Calculated properties

Formula, Space group, System, measured, Method, Remark, Result
TiWRuCu, P4mm, -, -, LDA, doubtful: it includes the strain energy of another functional's geometry, E_f 0.04 eV/atom
Pd2Au3In2Sb3, P2/m, -, -, WC, -, average DOS within approximately ±0.2 eV of the Fermi level 0.405 states/eV per atom
RhCu, Pmma, -, -, PET-OMat-S (machine-learned potential), -, E_f 0.12 eV/atom
Na4Zn2CS2, P4/mmm, -, -, PET-OMat-S (machine-learned potential), -, lowest optical-branch frequency at the BZ center (negative for an imaginary mode) 50.26 1/cm
CsPbBr3, Pnma, -, -, PBE+D3(BJ), doubtful: it includes the strain energy of another functional's geometry, E_f -1.52 eV/atom
BaSrGa10, P6/mmm, -, -, PBEsol, -, E_f -0.27 eV/atom
SrCaHfMnO6, Pmmm, -, -, MACE-MPA-0 (machine-learned potential), without LO-TO splitting, top zone-centre optical mode 783 1/cm
ordered Co3P0.5As1.5, Cmc21, -, -, PBE, -, total magnetic moment per atom 0.12 μ_B/atom
Pb3SnNb2O9, P4/mmm, -, -, HSE06, -, calculated bandgap 0.00 eV
ZrTiSe4, P4/nbm, -, -, PBE, -, crystal density 5.435 g/cm3; mean nearest-neighbor separation 2.539 angstrom; lattice parameter a 6.624 angstrom; lattice constant c 6.336 angstrom; average Se-site bond length (first coordination sphere) 2.481 angstrom
α-SnSe, -, "(100) biaxial strain, ε = +2.4%", "unstrained SnSe (orthorhombic (GeS-type, Pnma)): smallest direct gap = 1.07 eV (single crystal, 20 K, photoreflectance)", GW (G0W0 from PBE), -, "calculated direct gap Eg,dir 1.203 eV"
Ti2NbVN4, R3m, "(10-10) biaxial strain, ε = -3%", -, BLYP, -, average DOS within approximately ±0.2 eV of the Fermi level 0.511 states/eV per atom
beta-NaFeO2-type MgSiN2, -, "(010) biaxial strain, ε = -1%", unstrained MgSiN2 (Pna21): band gap = 5.6 eV (X-ray emission and absorption), r2SCAN, -, calculated bandgap 4.88 eV
ordered In0.5Ga0.5N, P3m1, [1-100] axis strained uniaxially by +1.2%, -, PBE, -, lattice parameter a 3.425 angstrom; lattice constant c 11.10 angstrom; crystal density 6.309 g/cm3; mean nearest-neighbor separation 2.035 angstrom; smallest first-neighbour distance of gallium 1.949 angstrom; longest Ga bond length in the first coordination shell 2.066 angstrom
FeSiAs, F-43m, -, -, MACE-MPA-0 (machine-learned potential), -, lowest optical-branch frequency at the BZ center (negative for an imaginary mode) 166.5 1/cm
CdSe, P63/mmc, -, CdSe (P63mc): bulk modulus = 53 GPa, PBE+D3(BJ), -, K0 53 GPa